First-principles data

Q: What does GGA-PBEsol give for a neutral Na vacancy in Na2MoO4 (space group Fd-3m) (28-atom cell, from the pure elements)?
A: The formation enthalpy is 5.03 eV.

Q: What does GGA-PBEsol give for the orthorhombic disilicon dinitride oxide(010) surface (space group Cmc21) (8.3 Å thick film)?
A: The EA is 3.57 eV.

Q: What does GGA-PBEsol give for the (100) surface of GeSiO4 (space group Cmmm) (12.1 Å film)?
A: The ionization potential is 8.04 eV.

Task: estimate the r2SCAN meta-GGA result for monoclinic ordered Mg0.5Zn0.5O (space group C2/m).
Answer: calculated widest DOS gap near the Fermi level EF 2.687 eV and calculated ε(lowest unoccupied) − ε(highest occupied) 2.687 eV
As measured, Mg0.5Zn0.5O (alloy, P63mc) has a band gap of 4.5 eV (film).

Q: What does GGA-PBEsol give for rhombohedral InAlNSb (space group R3m)?
A: The electronic density of states near the Fermi level (within about 0.2 eV) is 0.251 states/eV per atom.

Q: What does GGA-PBEsol give for the Va_Al[0] defect in tetragonal BaLaAlO4 (space group I4mm) (35 atoms per supercell)?
A: The mean radial displacement of the defect's first coordination shell (positive outward) is 0.200 Å and the maximum displacement of a host atom from its unrelaxed position is 0.432 Å.

Task: estimate the revPBE result for monoclinic ordered LaIn4.5Ga1.5 (space group Cm) (remark: doubtful: it includes the strain energy of another functional's geometry).
Answer: formation energy from the elements -0.24 eV/atom

Task: estimate the RPBE result for the rock-salt hafnium carbide(001) surface (space group Fm-3m) (11.6 Å thick film).
Answer: electronic density of states near the Fermi level (within about 0.2 eV) 0.136 states/eV per atom

Q: What does rSCAN give for a sheet of Sn2Ge6S3Se5 (space group Pm) (2 layers) (remark: doubtful: the reference from which the result counts may be unsound)?
A: The ionization potential is 4.88 eV.

Q: What does GGA-PBE give for a neutral Si vacancy (next to 1 C) in Si7C (space group P-43m) (32-atom cell, Si-rich)?
A: The formation enthalpy is 2.16 eV.

Task: estimate the r2SCAN meta-GGA result for a free-standing 2D crystal of rhombohedral ordered Ge0.5Si0.5CrSe3 (space group R3) (2 layers thick) (remark: doubtful).
Answer: EA 4.84 eV

Task: estimate the WC result for the trigonal tellurium(10-11) surface (space group P3121) (9.6 Å thick film).
Answer: work function Φ 4.39 eV
Experiment gives Te (A8, P3121) a work function of 4.76 eV (photoelectric).

Task: estimate the GGA-PBEsol result for the β-cesium chloride(110) surface (12.2 Å thick film).
Answer: average nearest-neighbor distance 3.360 Å, z_max − z_min of the slab's atomic positions 9.541 Å and minimum atomic pair distance r_min 3.338 Å

Task: estimate the r²SCAN+D3(BJ) result for the tetragonal ordered Ga0.5Al0.5P(110) surface (space group I-42d) (9.6 Å thick film).
Answer: EA 4.46 eV

Q: What does PET-MAD-S 1.6+D3(BJ) (machine-learned potential) give for orthorhombic ordered CdSe0.8Te0.1S0.1 (space group C222)?
A: The polycrystalline shear wave velocity is 1.601 km s⁻¹ and the Debye temperature from elastic wave velocities is 175.8 K.

Q: What does MACE-MPA-0+D3(BJ) (machine-learned potential) give for the P_S defect (site 4 of 4) in monoclinic MoSSe (space group Cm) (1 of 8 replaced)?
A: The substitution energy is 1.66 eV.